First-principles data

DFT-PBEsol gives KNaTeBr6 (P312) (+0.5% [11-20] uniaxial strain) an atomic volume of 36 Å³ per atom.
MACE-MPA-0 (machine-learned potential) predicts that Y2NO (R-3m) has an atomic volume of 14 Å³ per atom.
DFT-PBEsol predicts that Ga2STe2 (Imm2) has an atomic volume of 28 Å³ per atom.
r2SCAN+rVV10+SOC gives CuHg2GaSe4 (I-4) an atomic volume of 25 Å³ per atom.
r2SCAN+rVV10 predicts that ordered W0.5Mo0.5S2 (P-6m2) (-2% [11-20] uniaxial strain) has an atomic volume of 18 Å³ per atom.
BLYP predicts that antifluorite magnesium methanide ((001) in-plane biaxial strain of +1.5%) has an atomic volume of 14 Å³ per atom.
HISS predicts that YNi3Au2 (P6/mmm) has an atomic volume of 16 Å³ per atom.
PET-OMat-S (machine-learned potential) predicts that zirconium sulfocarbide MAX phase ((10-10) in-plane biaxial strain of -1.5%) has an atomic volume of 15 Å³ per atom. Experimentally, unstrained Zr2CS (P63/mmc) has a volume of 15.12 Å³/atom (diffraction).